Simulation summary

1. Cd1 Hg1 O2 (space group C2/m, no. 12): r²SCAN+rVV10 shear modulus 23 GPa, Young's modulus 62 GPa
2. Hf1 Ru2 Si1 (space group Fm3̄m, no. 225): DFT (PBE) density 11.46 g/cm³, energy above competing phases -50 meV/atom, cohesive energy 6.87 eV/atom
3. Fe1 O6 Pb2 V1 (space group P4mm, no. 99): r²SCAN+U density 7.75 g/cm³, states at Fermi level 0.05 per eV per atom
4. K2Ti3F10 (space group I4/mmm): r²SCAN+U density 3.40 g/cm³, energy above competing phases 75 meV/atom
5. Cu1 Ga3 Nd1 (space group I4mm, no. 107): DFT (PBEsol) density 7.71 g/cm³, states at Fermi level 0.26 per eV per atom
6. B6 Li1 S3 (space group C2/m, no. 12): DFT (PBE) net moment 0.0 μB/atom
7. β-C₃N₄: DFT (r2SCAN) energy of formation 0.5 eV/atom
8. Ca1 H5 Y3 (space group P4/nmm, no. 129): DFT (PBE) density 3.50 g/cm³, energy above competing phases 24 meV/atom, cohesive energy 3.44 eV/atom, states at Fermi level 0.43 per eV per atom
9. Lu1 O6 Pb2 Sb1 (space group R3, no. 146): DFT (r2SCAN) electronic permittivity by r2SCAN 5.27
10. As3 Be6 P1 (space group P4₂/nmc, no. 137): r²SCAN+rVV10 volume 14 Å³/atom
11. NaMoO3 (space group P-1), element: Li: r²SCAN+U mean binding energy of Li in the voids 2.11 eV per atom, mean voltage on filling with Li 2.11 V, swelling on filling with Li 1.7 %, Li atoms taken up per formula unit 0.5, energy above rivals once filled with Li 63 meV per atom
12. Al1 O7 Sc1 Si2 (space group C2, no. 5): DD-r²SCANH calculated band gap 8.4 eV
13. C3 Os1 U2 (space group Immm, no. 71): DFT (r2SCAN) largest atomic moment 1.04 μB, magnetisation 0.00 T, size of the spin polarisation at Fermi level 0.0 %, lead of parallel spins over the best other order -24.2 meV per magnetic atom
14. Li2CO3 (space group C2221): PBE0 calculated band gap 8.2 eV; vs experiment: Li2CO3 (C2/c): optical gap = 7.5 eV (roughly, between 7.1 and 7.6 eV by the onset's assumed shape, at 295 K, by reflection electron energy loss spectroscopy)
15. Ag1 S1 Tl1 (space group Cmcm, no. 63): optB86b-vdW energy of formation -0.2 eV/atom; vs experiment: Ag1 S1 Tl1 (phase not stated): formation enthalpy = -73.3 kJ/mol (298 K, EMF)
16. high-pressure cubic PdF₂: DFT (r2SCAN) volume 13 Å³/atom; vs experiment: PdF2 (P42/mnm): volume = 13.64 Å³/atom (diffraction)